Computed values

- La<sub>2</sub>O<sub>3</sub> (lanthana) (space group C2/m): r2SCAN volume 16.4 Å³ per atom [measured: La2O3 (Ia-3): volume 18.62 Å³/atom (diffraction)]
- Ti6CN5 (space group R32): AM05 net moment 0.11 μB per atom
- Hf<sub>4</sub>AgCu (space group P4/mmm): SevenNet-0 (machine-learned potential) (remark: without LO-TO splitting) top optical phonon 149 cm⁻¹
- Ti<sub>2</sub>Ru<sub>3</sub>AgAl<sub>2</sub> (space group P4/mmm): r²SCAN+SOC energy of formation -0.68 eV per atom
- Cs<sub>2</sub>NbF<sub>4</sub> (space group I4/mmm), at the lattice parameters of Cs<sub>2</sub>VF<sub>4</sub>: LDA+U density of states within about 0.4 eV of the Fermi level 0.704 states/eV per atom
- Na<sub>5</sub>CuO<sub>4</sub> (space group C2/m): r2SCAN energy of formation -1.26 eV per atom
- AlBN<sub>2</sub> (space group Pmc2<sub>1</sub>), -2.4% equibiaxial strain in (100): r2SCAN lowest optical phonon at the zone centre (negative if imaginary) 266.9 cm⁻¹, mean lattice thermal conductivity at 300 K 55.32 W/(m K), mean lattice thermal conductivity at 300 K with a single isotope of each element 56.12 W/(m K)
- Zn<sub>6</sub>S<sub>3</sub>Se<sub>2</sub>Te (space group P3m1), +1.5% equibiaxial strain in (0001): PBEsol lowest optical phonon at the zone centre (negative if imaginary) 31.48 cm⁻¹
- Sn<sub>2</sub>CGe (space group Fmm2): PBEsol energy of formation 0.53 eV per atom
- CsLaSeTe (space group R3m): r2SCAN energy of formation -1.93 eV per atom
- BaSrPBr (space group R3m): PBEsol+D3(BJ) volume 31.6 Å³ per atom
- Nb (niobium metal) (space group Fddd), P = 3 GPa: optB88-vdW volume 18.1 Å³ per atom [measured: Nb (Im-3m) at ambient pressure: volume 17.98 Å³/atom (diffraction)]
- RuRhGaGe (space group F-43m), on the lattice of RuCoGaGe: r2SCAN mean distance to the nearest neighbour 2.546 Å, mean distance from the Rh site to its 8 nearest neighbours 2.546 Å
- MgSb<sub>4</sub>O<sub>8</sub> (space group P-1): PBEsol+D3(BJ) mean electron mass 1.25 electron masses
- Ga4AsP3 (space group Amm2): HSE06 density 4.182 g/cm³, mean distance to the nearest neighbour 2.370 Å, lattice constant a 3.905 Å, lattice constant b 9.487 Å, lattice constant c 9.576 Å, mean distance from As to its 4 nearest neighbours 2.438 Å
- Ba<sub>2</sub>CoGe (space group Cm): HSEsol (remark: doubtful) net moment 0.48 μB per atom
- wurtzite SiGe (space group P63mc): PBEsol calculated band gap 0.35 eV [measured: Si0.5Ge0.5 (alloy, amorphous): optical gap 1.45 eV (film, hydrogenated a-Si,Ge:H, about 50 at.% Ge, glow discharge, Tauc plot)]
- MgZn<sub>5</sub>S<sub>2</sub>Se<sub>4</sub> (space group Cm), -0.5% uniaxial deformation along [001]: HSE03 calculated band gap 2.55 eV
- double perovskite Cs2NaYI6 (space group Fm-3m): G0W0+BSE binding energy of the lowest direct exciton 1.053 eV, refractive index at 589 nm with excitons 1.938
- KGaO2 (space group Pna21): HSE06 energy of formation -1.90 eV per atom
- TaIrGa5 (space group P4/mmm): PBEsol bulk modulus 140 GPa
- RhCu (space group P4/nmm): r2SCAN elastic constant C13 176.4 GPa, elastic constant C33 236.7 GPa, elastic constant C44 123.4 GPa, Poisson's ratio (Hill average) 0.315, longitudinal speed of sound in a polycrystal 5.473 km/s, transverse speed of sound in a polycrystal 2.844 km/s
- wurtzite indium(III) phosphide (space group P6<sub>3</sub>mc), -3% equibiaxial strain in (10-10): r²SCAN0 calculated band gap 2.46 eV [measured: InP (P63mc): band gap 1.42 eV (nanostructure, 300 K, photoluminescence)]
- RbO (space group Immm): PBEsol volume 21.7 Å³ per atom
- SrCu2SiSSe3 (space group P1): MACE-MPA-0 (machine-learned potential) shear modulus (Hill average) 16.98 GPa, Young's modulus (Hill average) 44.21 GPa, Poisson's ratio (Hill average) 0.302, longitudinal speed of sound in a polycrystal 3.586 km/s, transverse speed of sound in a polycrystal 1.910 km/s, elastic Debye temperature 224.0 K
- Ag<sub>3</sub>Ga (space group Pm-3m), -1.6% equibiaxial strain in (111): LDA density of states within about 0.2 eV of the Fermi level 0.296 states/eV per atom, mean Fermi velocity 11.62 10⁵ m/s, energy relative to the unstrained cell 5.410 meV/atom, mean in-plane stress, positive in tension -3.383 GPa
- ScZrP<sub>2</sub> (space group I4<sub>1</sub>/amd): PBEsol bulk modulus 127 GPa
- cubic caesium calcium bromide, +1% uniaxial deformation along [001]: r2SCAN energy relative to the unstrained cell 0.462 meV/atom, uniaxial stress, positive in tension 0.448 GPa
- TiNbNi2Zn2 (space group P-3m1): r²SCAN+rVV10 density of states within about 0.2 eV of the Fermi level 0.413 states/eV per atom, Drude plasma energy (mean over directions) 4.385 eV, Drude plasma energy (in the basal plane) 3.405 eV, Drude plasma energy (along c) 5.874 eV, resistivity times mean free path, ρλ (mean over directions) 13.14 10⁻¹⁶ Ω m², resistivity times mean free path, ρλ (in the basal plane) 18.14 10⁻¹⁶ Ω m²
- RbLiMg<sub>3</sub>O<sub>4</sub> (space group Cm): HSE06 lowest optical phonon at the zone centre (negative if imaginary) 98.98 cm⁻¹
- KRbMg<sub>3</sub>GeP<sub>4</sub> (space group P2), -1.2% uniaxial deformation along [001]: PBEsol volume 24.4 Å³ per atom
- osbornite (titanium mononitride): LDA density of states within about 0.2 eV of the Fermi level 0.397 states/eV per atom, mean Fermi velocity 7.330 10⁵ m/s, Drude plasma energy (mean over directions) 7.960 eV, resistivity times mean free path, ρλ (mean over directions) 5.911 10⁻¹⁶ Ω m² [measured: plasma energy 7 eV]